Calculated properties

hybrid DFT (HSE06) gives Ag2CdSiSSe3 (space group Cm) (-1% biaxial strain in the (001) plane) a volume of 24.8 A^3/atom.
OFR2 gives SrHfPd2 (space group P4/mmm) a volume of 21.2 A^3/atom.
SevenNet-0 (machine-learned potential) predicts that NaAgPtCl6 (space group P312) has a volume of 25.4 A^3/atom.
hybrid DFT (HSE06) gives orthorhombic Mo3AlGa2Sb3 (space group Fmm2, No. 42) a volume of 16.9 A^3/atom.
PET-OMAD-S (machine-learned potential) predicts that tetragonal HfTiN2O (space group I4mm, No. 107) has a volume of 15.4 A^3/atom.
MACE-MPA-0 (machine-learned potential) predicts that tetragonal KCaBi (space group P4/nmm, No. 129) has a volume of 39.8 A^3/atom.
DFT (LDA) gives CaTiCu2Ge (space group I-4m2) a volume of 16.6 A^3/atom.
SevenNet-l3i5 (machine-learned potential) gives orthorhombic Ba2GaSn (space group Amm2, No. 38) a volume of 38.6 A^3/atom.
vdW-DF-cx gives HfZrZn2 (space group Fm-3m) a volume of 17.6 A^3/atom.
DFT (r2SCAN) predicts that Ga2AlAsSb2 (space group P3m1) has a volume of 27.0 A^3/atom.
MACE-MPA-0 (machine-learned potential) gives MgZnCdSe3 (space group P1) a volume of 26.9 A^3/atom.
hybrid DFT (HSE06) gives orthorhombic HfTi2N2 (space group Immm, No. 71) (at 5 GPa) a volume of 11.9 A^3/atom.
PBE0 gives rhombohedral ScAlN2 (space group R-3m, No. 166) (at 5 GPa) a volume of 9.6 A^3/atom.
DFT-PBEsol gives tetragonal TiRhAg2Al8 (space group P422, No. 89) a volume of 16.9 A^3/atom.
PET-OMat-S (machine-learned potential) predicts that tetragonal SrCr2C2 (space group I4/mmm, No. 139) (+0.5% biaxial strain in the (001) plane) has a volume of 14.3 A^3/atom.
TM gives tetragonal AlSb (aluminum antimonide) (space group P42/mnm, No. 136) a volume of 30.5 A^3/atom. Measurements on AlSb (F-43m) find a volume of 28.86 Å³/atom (diffraction).
PET-OMAD-S (machine-learned potential) predicts that trigonal Ga2AsSb (space group P3m1, No. 156) (at 2 GPa) has a volume of 24.7 A^3/atom.
TM gives hexagonal La3Rh2In3 (space group P-62m, No. 189) a volume of 25.0 A^3/atom.
optB86b-vdW predicts that fluorite-type PtSn2 has a volume of 23.0 A^3/atom. Experiment gives PtSn2 (Fm-3m) a volume of 22.25 Å³/atom (diffraction).
DFT-PBEsol gives rhombohedral In2PSb (space group R3m, No. 160) (at 3 GPa) a volume of 28.3 A^3/atom.
DFT-PBEsol predicts that monoclinic YSi (yttrium monosilicide) (space group P21/m, No. 11) (remark: doubtful: it relaxed to a cell whose proportions differ from the given one's by over 8%) has a volume of 21.1 A^3/atom.
DFT-PBEsol predicts that cubic Ba6ZrSe8 (space group Fm-3m, No. 225) has a volume of 35.4 A^3/atom.
rigid-ion Morse (force field) predicts that trigonal MgZn7O8 (space group P3m1, No. 156) (-3% biaxial strain in the (0001) plane) has a volume of 11.4 A^3/atom.
DFT-PBEsol gives 10H-silicon carbide (space group P3m1, No. 156) (+1% uniaxial strain along [0001]) a volume of 10.4 A^3/atom. As measured, unstrained SiC (P3m1) has a volume of 10.34 Å³/atom (diffraction).